crystal  symmetry  case  experiment  method  remark  highest Γ-point phonon frequency [cm^-1]
Sr$_2$AlNbO$_6$  No. 87  -  -  PBEsol  without LO-TO splitting  835
Cu$_3$Sn  No. 221  -  -  optB88-vdW  without LO-TO splitting  186
AlSeF  No. 12  -  -  HSE06+D3(BJ)  without LO-TO splitting  704
RbMg4Sb3  R-3m  -  -  PET-MAD-S 1.6+D3(BJ) (machine-learned potential)  without LO-TO splitting  315
ScAl2  P6/mmm  -  -  r2SCAN  without LO-TO splitting  391
GaCl  No. 12  +2.4% shear, axes [100] and [010]  -  r2SCAN+D3(BJ)  without LO-TO splitting  321
CoPt$_4$Ni  No. 123  under uniaxial strain of +0.75% in the [100] direction  -  EAM (force field)  without LO-TO splitting  237
HgCd3SeTe3  P3m1  -  -  PET-OMAD-S+D3(BJ) (machine-learned potential)  without LO-TO splitting  189
In2S3  R-3c  -3% biaxial strain in the (11-20) plane  unstrained In2S3 (tetragonal defect spinel, I41/amd): highest zone-centre phonon 367 cm⁻¹ (Raman scattering)  r2SCAN  without LO-TO splitting  364
La$_3$FeGe  No. 99  -  -  N12  without LO-TO splitting  139
CuInSiS$_4$  No. 82  (001) plane strained biaxially by +1%, remaining dimensions unchanged  -  r2SCAN  without LO-TO splitting  516
VW$_2$  No. 139  +4.5% shear, axes [001] and [110]  -  PBEsol  without LO-TO splitting  312
PbSi6C  P3m1  -  -  GFN1-xTB (tight binding)  without LO-TO splitting  529
CuCd  No. 62  in the unit cell of PdCd  -  r2SCAN  without LO-TO splitting  157
In3AlP3Sb  R3m  -  -  PET-OMAD-S (machine-learned potential)  without LO-TO splitting  372
Ti$_2$AlC  No. 166  -1.5% equibiaxial strain in (11$\bar{2}$0)  -  r2SCAN  without LO-TO splitting  677